First-principles data

| Compound | Space group | Case | Functional | Result | measured |
|---|---|---|---|---|---|
| Co1 O1 Pd1 S1 | No. 160 | - | PBEsol | crystallographic density D$_{x}$ 7.063 g/cm3; average distance from each atom to its closest neighbor 2.016 Å; a 3.019 Å; lattice constant c 19.06 Å; mean S-site bond distance (CN = 4) 2.130 Å | - |
| ordered Si$_{0.5}$Sn$_{0.5}$ | No. 221 | - | r2SCAN | crystallographic density D$_{x}$ 5.840 g/cm3; average distance from each atom to its closest neighbor 3.004 Å; a 3.469 Å; closest interatomic contact involving tin 3.004 Å | - |
| C1 Ge1 Se4 | No. 9 | - | PBE | crystallographic density D$_{x}$ 4.060 g/cm3; average distance from each atom to its closest neighbor 2.124 Å; a 13.11 Å; unit-cell parameter b 9.068 Å; lattice constant c 5.853 Å; β (conventional cell) 109.7 deg | - |
| Nb1 O6 Pb2 Tl1 | No. 38 | - | PBEsol | crystallographic density D$_{x}$ 8.769 g/cm3; average distance from each atom to its closest neighbor 2.031 Å; a 8.130 Å; unit-cell parameter b 6.102 Å; lattice constant c 6.166 Å; mean Tl-site bond distance (CN = 6) 2.243 Å | - |
| Ga1 La2 O6 Sc1 | No. 14 | - | PBEsol | crystallographic density D$_{x}$ 6.545 g/cm3; average distance from each atom to its closest neighbor 2.081 Å; a 5.568 Å; unit-cell parameter b 5.630 Å; lattice constant c 9.651 Å; β (conventional cell) 125.0 deg | - |
| C3 N1 V4 | No. 221 | - | PBEsol | crystallographic density D$_{x}$ 6.082 g/cm3; average distance from each atom to its closest neighbor 2.054 Å; a 4.108 Å; mean V-site bond distance (CN = 6) 2.054 Å | - |
| H1 P1 Pb2 | No. 156 | - | PBEsol | crystallographic density D$_{x}$ 8.179 g/cm3; average distance from each atom to its closest neighbor 2.534 Å; a 3.932 Å; lattice constant c 6.767 Å; mean first-shell distance at the Pb site 2.637 Å | - |
| ordered Mg$_{0.5}$Zn$_{0.5}$Cl$_{2}$ | No. 65 | - | PBE | crystallographic density D$_{x}$ 2.874 g/cm3; average distance from each atom to its closest neighbor 2.457 Å; a 8.530 Å; unit-cell parameter b 8.586 Å; lattice constant c 3.652 Å; mean Cl-site bond distance (CN = 3) 2.516 Å | - |
| Hf1 O6 Sn1 Sr2 | No. 83 | - | PBE | crystallographic density D$_{x}$ 6.812 g/cm3; average distance from each atom to its closest neighbor 2.193 Å; a 5.762 Å; lattice constant c 4.174 Å; mean Sn-site bond distance (CN = 6) 2.080 Å | - |
| CaSi2 | P4132 | - | PBE | crystallographic density D$_{x}$ 2.465 g/cm3; average distance from each atom to its closest neighbor 2.614 Å; a 6.377 Å; mean Ca-site bond distance (CN = 8) 3.186 Å | CaSi2 (C12, R-3m): density 2.5 g/cm³ |
| Ag2 Co1 S4 Sn1 | No. 42 | - | PBEsol | crystallographic density D$_{x}$ 5.053 g/cm3; average distance from each atom to its closest neighbor 2.308 Å; a 7.682 Å; unit-cell parameter b 7.696 Å; lattice constant c 11.60 Å; mean Ag-site bond distance (CN = 4) 2.484 Å | - |
| pyrite-type HInO$_{2}$ | - | relaxed from P213 | LDA | crystallographic density D$_{x}$ 6.680 g/cm3; average distance from each atom to its closest neighbor 1.450 Å; a 5.278 Å; closest interatomic contact involving indium 2.178 Å | a = 5.315 Å (powder, X-ray diffraction); HInO2 (Pmn21): density 6.25 g/cm³ (X-ray density) |
| AlInN2 | C2/m | - | PBE | crystallographic density D$_{x}$ 6.404 g/cm3; average distance from each atom to its closest neighbor 2.102 Å; a 16.29 Å; unit-cell parameter b 3.117 Å; lattice constant c 5.518 Å; β (conventional cell) 109.5 deg | - |
| O4 Ta1 Y1 | No. 119 | - | PBE | crystallographic density D$_{x}$ 6.162 g/cm3; average distance from each atom to its closest neighbor 2.028 Å; a 4.017 Å; lattice constant c 11.15 Å; mean Y-site bond distance (CN = 6) 2.278 Å | O4 Ta1 Y1 (phase not stated): density 7.5 g/cm³ (Nb-activated phosphor) |
| Cs1 I1 | No. 225 | +1.5% equibiaxial strain in (001) | PBEsol | crystallographic density D$_{x}$ 3.761 g/cm3; average distance from each atom to its closest neighbor 3.810 Å; distance from cesium to the closest atom in its first coordination shell 3.810 Å; maximum first-shell bond length around cesium 3.879 Å; lattice strain Δd/d$_{0}$ of the (001) planes -0.308 % | unstrained Cs1 I1 (Pm-3m): density 4.51 g/cm³ (298 K, unactivated) |
| O6 Sn2 Ti1 Zr1 | No. 99 | - | r2SCAN | crystallographic density D$_{x}$ 5.744 g/cm3; average distance from each atom to its closest neighbor 2.024 Å; a 3.933 Å; lattice constant c 8.830 Å; mean Sn-site bond distance (CN = 4) 2.383 Å | - |